Computed values

[r2SCAN meta-GGA] TaPd3H in I4mm (remark: the magnetic order is undecided): maximum atomic magnetic moment μ_max = 0.18 μ_B, magnetisation μ0M = 0.08 T, unsigned degree of spin polarisation at EF = 40 %, energy advantage of parallel spin alignment over the best alternative arrangement = 2.8 meV per magnetic atom
[r2SCAN meta-GGA] hexagonal YAl3C3 in P63/mmc: theoretical density = 3.91 g/cc, ΔE vs. competing phases = -79 meV/atom, E_coh per atom = 5.83 eV/atom
[r2SCAN meta-GGA] monoclinic Sr2GaPaO6 in P21/c, no spin: theoretical density = 6.89 g/cc, E_coh per atom = 6.14 eV/atom
[r2SCAN meta-GGA] beta-brass (CuZn) in Pm-3m: incompressibility = 136 GPa [observed: bulk modulus = 116.2 GPa (from measured elastic constants)]
[r2SCAN (on a learned potential's structures, which DFT didn't relax again where its forces were small, with any size correction from that potential's own relaxations)] rhombohedral Al3VO6 in R3, ion: Cu, by: interstitial, directions: 1: interstitial Cu migration barrier along the lowest-energy path = 1.18 eV
[r2SCAN+rVV10] rhombohedral tin sesquiselenide in R-3m, (0001) surface plane, slab: large: ΔE_ads of oxygen calculated with this attempt's density functional = 1.86 eV, ΔE_ads(OOH) with the XC functional of this run = 5.14 eV, atomic oxygen adsorption energy minus OOH adsorption energy from the attempt's density functional = -3.28 eV
[HSE06 hybrid DFT] pyrochlore-type lanthanum zirconate: magnetic moment per atom = 0.00 μB/atom
[r2SCAN+U] monoclinic Ba2GaV2O9 in P21/m: theoretical density = 4.75 g/cc, ΔE vs. competing phases = 79 meV/atom
[r2SCAN meta-GGA] orthorhombic NaPd2PtSi2 in Imm2: calculated energy gap = 0.00 eV
[r2SCAN+rVV10] hexagonal MgTiN2 in P63/mmc: cell volume per atom = 9.7 A^3/atom
[r2SCAN+rVV10] triclinic K6In2NHS5 in P1: cell volume per atom = 27.1 A^3/atom
[HSE06 hybrid DFT] cubic Dy4InGa3O12 in Ia-3 (remark: 4f levels left out): calculated lowest direct bandgap = 4.91 eV